Task: estimate the PBEsol result for Zr$_4$CN$_3$ in No. 65.
Answer: density ρ 7.229 g/cm³, average nearest-neighbour interatomic distance 2.285 Å, lattice constant a 6.482 Å, b 9.161 Å, lattice parameter c 3.241 Å and ⟨d$_{NN}$⟩ (Zr site, 6-fold coordination) 2.291 Å

Q: What does PBE give for Ba$_2$SrIrO$_6$ in No. 225?
A: The density ρ is 6.679 g/cm³, the average nearest-neighbour interatomic distance is 2.212 Å, the lattice constant a is 8.648 Å and the ⟨d$_{NN}$⟩ (Sr site, 6-fold coordination) is 2.380 Å.

Task: estimate the rVV10 result for SnPbSeTe in No. 6.
Answer: density ρ 6.784 g/cm³, average nearest-neighbour interatomic distance 3.052 Å, lattice constant a 4.573 Å, b 4.492 Å, lattice parameter c 12.69 Å and β (conventional cell) 90.76 °

Q: What does PBE give for Hf4ZrC4P in R3m?
A: The density ρ is 10.75 g/cm³, the average nearest-neighbour interatomic distance is 2.336 Å, the lattice constant a is 3.354 Å, the lattice parameter c is 42.05 Å and the ⟨d$_{NN}$⟩ (P site, 6-fold coordination) is 2.633 Å.

When NbIr (L1_0, P4/mmm) is measured, the density is 15.2 g/cm³.
Q: What does PBEsol give for NbIr in No. 51?
A: The density ρ is 15.14 g/cm³, the average nearest-neighbour interatomic distance is 2.744 Å, the lattice constant a is 4.558 Å, the b is 2.818 Å, the lattice parameter c is 4.869 Å and the ⟨d$_{NN}$⟩ (Nb site, 12-fold coordination) is 2.813 Å.

Experimentally, Na3Bi (P63/mmc) has a density of 3.7 g/cm³ and a = 5.459 Å (Na3As type).
Q: What does r2SCAN give for hexagonal sodium bismuthide in No. 194?
A: The density ρ is 3.916 g/cm³, the average nearest-neighbour interatomic distance is 3.191 Å, the lattice constant a is 6.971 Å, the lattice parameter c is 5.600 Å and the ⟨d$_{NN}$⟩ (Na site, 12-fold coordination) is 3.489 Å.

Q: What does PBE give for Pb$_3$S$_2$Se in No. 63 (remark: doubtful: the cells may differ in a second way, such as a distortion that only some of them made, so their differences needn't come from the stated change)?
A: The density ρ is 7.530 g/cm³ and the average nearest-neighbour interatomic distance is 2.992 Å.

Task: estimate the r²SCAN+D3(BJ) result for TaSnPt$_2$S$_8$ in No. 10.
Answer: density ρ 6.435 g/cm³, average nearest-neighbour interatomic distance 2.428 Å, lattice constant a 5.582 Å, b 7.220 Å, lattice parameter c 6.060 Å and β (conventional cell) 90.48 °

Task: estimate the PBEsol result for In$_2$B$_2$P$_3$As in No. 6.
Answer: density ρ 4.760 g/cm³, average nearest-neighbour interatomic distance 2.144 Å, lattice constant a 6.373 Å, b 3.579 Å, lattice parameter c 6.742 Å and β (conventional cell) 108.1 °

Experiment gives unstrained Mg2GeO4 (spinel, Fd-3m) a density of 4.389 g/cm³ (single crystal, 298 K).
Q: What does PBEsol give for Mg2GeO4 in Fd-3m (+2% biaxial strain in the (110) plane)?
A: The density ρ is 4.245 g/cm³, the average nearest-neighbour interatomic distance is 1.880 Å, the shortest O–neighbor distance in the first coordination shell is 1.798 Å, the first-shell O bond distance (max.) is 1.805 Å and the ε$_{zz}$ (z normal to the (110) plane) is -1.149 %.

As measured, Cu2HgSnSe4 (I-42m) has a density of 6.45 g/cm³ (tetragonal, experimental density) and a = 5.829 Å (powder X-ray diffraction).
Q: What does PBEsol give for stannite Cu2HgSnSe4 in I-42m?
A: The density ρ is 6.521 g/cm³, the average nearest-neighbour interatomic distance is 2.455 Å, the lattice constant a is 5.829 Å, the lattice parameter c is 11.43 Å and the ⟨d$_{NN}$⟩ (Hg site, 4-fold coordination) is 2.668 Å.

Task: estimate the PBE result for Fe$_5$Co$_4$Pd in No. 123.
Answer: density ρ 8.614 g/cm³, average nearest-neighbour interatomic distance 2.476 Å, lattice constant a 2.798 Å, lattice parameter c 15.30 Å and ⟨d$_{NN}$⟩ (Pd site, 8-fold coordination) 2.691 Å

Q: What does PBE give for Ga$_4$AlAs$_5$ in No. 119?
A: The density ρ is 4.775 g/cm³, the average nearest-neighbour interatomic distance is 2.485 Å, the lattice constant a is 4.063 Å, the lattice parameter c is 28.67 Å and the ⟨d$_{NN}$⟩ (As site, 4-fold coordination) is 2.486 Å.

Q: What does r2SCAN give for HgZnTe$_2$ in No. 186?
A: The density ρ is 6.782 g/cm³, the average nearest-neighbour interatomic distance is 2.698 Å, the lattice constant a is 4.475 Å, the lattice parameter c is 14.72 Å and the ⟨d$_{NN}$⟩ (Te site, 4-fold coordination) is 2.750 Å.

Q: What does PBEsol give for sodium chromite in No. 12?
A: The density ρ is 4.428 g/cm³, the average nearest-neighbour interatomic distance is 2.086 Å, the lattice constant a is 5.047 Å, the b is 2.982 Å, the lattice parameter c is 5.607 Å and the β (conventional cell) is 108.0 °.

Measurements on Ag2Se (P212121) find a density of 8 g/cm³.
Task: estimate the LDA result for silver(I) selenide in No. 139.
Answer: density ρ 8.147 g/cm³, average nearest-neighbour interatomic distance 2.693 Å, lattice constant a 4.466 Å, lattice parameter c 6.023 Å and minimum nearest-neighbour distance for Ag 2.693 Å

Experimentally, GeSe (Fm-3m) has a = 5.73 Å (high-temperature cubic B1). Experimentally, GeSe (orthorhombic, Pnma) has a density of 5.6 g/cm³ (298 K).
Q: What does PBEsol give for rock-salt germanium monoselenide in No. 225?
A: The density ρ is 5.875 g/cm³, the average nearest-neighbour interatomic distance is 2.777 Å, the lattice constant a is 5.555 Å and the ⟨d$_{NN}$⟩ (Se site, 6-fold coordination) is 2.777 Å.

Experimentally, BaCu2As2 (I4/mmm) has a = 4.445, c = 10.073 Å (ThCr2Si2 type, single crystal, 300 K, single-crystal X-ray diffraction).
Q: What does PBE give for BaCu$_2$As$_2$ in No. 139?
A: The density ρ is 6.545 g/cm³, the average nearest-neighbour interatomic distance is 2.676 Å, the lattice constant a is 4.271 Å, the lattice parameter c is 11.52 Å and the ⟨d$_{NN}$⟩ (Cu site, 4-fold coordination) is 2.491 Å.

Q: What does PBE+D3(BJ) give for Sn$_4$Se$_5$Te$_3$ in No. 156?
A: The density ρ is 6.348 g/cm³, the average nearest-neighbour interatomic distance is 2.855 Å, the lattice constant a is 3.911 Å, the lattice parameter c is 24.74 Å and the ⟨d$_{NN}$⟩ (Sn site, 6-fold coordination) is 2.967 Å.

Task: estimate the PBEsol result for Ti2CrN3 in C2/c.
Answer: density ρ 5.846 g/cm³, average nearest-neighbour interatomic distance 2.062 Å, lattice constant a 5.064 Å, b 8.818 Å, lattice parameter c 5.115 Å and β (conventional cell) 109.3 °

Q: What does PBE give for Sn$_5$SeTe$_4$ in No. 12?
A: The density ρ is 6.173 g/cm³, the average nearest-neighbour interatomic distance is 3.126 Å, the lattice constant a is 14.86 Å, the b is 4.483 Å, the lattice parameter c is 10.97 Å and the β (conventional cell) is 119.5 °.

Task: estimate the PBE result for V6SnSb in Pm-3 (-2% biaxial strain in the (110) plane).
Answer: density ρ 7.632 g/cm³, average nearest-neighbour interatomic distance 2.498 Å, shortest V–neighbor distance in the first coordination shell 2.387 Å, first-shell V bond distance (max.) 3.106 Å and ε$_{zz}$ (z normal to the (110) plane) 2.146 %

Task: estimate the PBEsol result for ScMnC2 in R-3m.
Answer: density ρ 5.217 g/cm³, average nearest-neighbour interatomic distance 2.097 Å, lattice constant a 3.041 Å, lattice parameter c 14.78 Å and ⟨d$_{NN}$⟩ (Mn site, 6-fold coordination) 2.045 Å

Q: What does PBE give for LiFeHf$_2$O$_6$ in No. 146?
A: The density ρ is 7.329 g/cm³, the average nearest-neighbour interatomic distance is 2.028 Å, the lattice constant a is 5.358 Å, the lattice parameter c is 14.10 Å and the ⟨d$_{NN}$⟩ (Li site, 3-fold coordination) is 2.121 Å.

Task: estimate the PBE result for Be3HgS2Te2 in R3m.
Answer: density ρ 5.272 g/cm³, average nearest-neighbour interatomic distance 2.326 Å, lattice constant a 3.924 Å, lattice parameter c 38.76 Å and ⟨d$_{NN}$⟩ (Hg site, 4-fold coordination) 2.543 Å

Measurements on ZnS (F-43m) find a density of 4.088 g/cm³ (cubic, single crystal, 298 K) and a = 5.41 Å (cubic, 300 K).
Task: estimate the PBEsol result for zinc-blende ZnS.
Answer: density ρ 4.214 g/cm³, average nearest-neighbour interatomic distance 2.319 Å, lattice constant a 5.355 Å and ⟨d$_{NN}$⟩ (Zn site, 4-fold coordination) 2.319 Å

Task: estimate the PBE result for SiTa in I-4m2.
Answer: density ρ 10.25 g/cm³, average nearest-neighbour interatomic distance 2.539 Å, lattice constant a 4.874 Å, lattice parameter c 2.851 Å and ⟨d$_{NN}$⟩ (Ta site, 6-fold coordination) 2.643 Å

Task: estimate the PBEsol result for BaSr2Hf3O9 in P4/mmm.
Answer: density ρ 7.894 g/cm³, average nearest-neighbour interatomic distance 2.219 Å, lattice constant a 4.113 Å, lattice parameter c 12.34 Å and ⟨d$_{NN}$⟩ (Hf site, 6-fold coordination) 2.056 Å

Q: What does PBE give for YLuO3 in P3m1?
A: The density ρ is 7.833 g/cm³, the average nearest-neighbour interatomic distance is 2.246 Å, the lattice constant a is 3.618 Å, the lattice parameter c is 5.833 Å and the ⟨d$_{NN}$⟩ (Y site, 4-fold coordination) is 2.247 Å.

Task: estimate the PBE result for MgSn$_3$ in No. 194.
Answer: density ρ 6.032 g/cm³, average nearest-neighbour interatomic distance 3.289 Å, lattice constant a 6.628 Å, lattice parameter c 5.506 Å and ⟨d$_{NN}$⟩ (Sn site, 12-fold coordination) 3.335 Å

Task: estimate the PBEsol result for LiReSbBi in I4/mmm.
Answer: density ρ 10.19 g/cm³, average nearest-neighbour interatomic distance 2.860 Å, lattice constant a 4.057 Å, lattice parameter c 20.75 Å and ⟨d$_{NN}$⟩ (Li site, 12-fold coordination) 3.167 Å

Task: estimate the PBE+D3(BJ) result for Sc$_2$OSeTe in No. 160.
Answer: density ρ 5.421 g/cm³, average nearest-neighbour interatomic distance 2.473 Å, lattice constant a 3.661 Å, lattice parameter c 24.73 Å and average Sc-site bond length (first coordination sphere) 2.533 Å